DFT results

With PBE+D3(BJ), we obtain for body-centered cubic elemental lithium(110) (film 9.7 angstroms in thickness) a workfunction of 3.53 eV. When Li (Im-3m) is measured, the work function is 2.9 eV.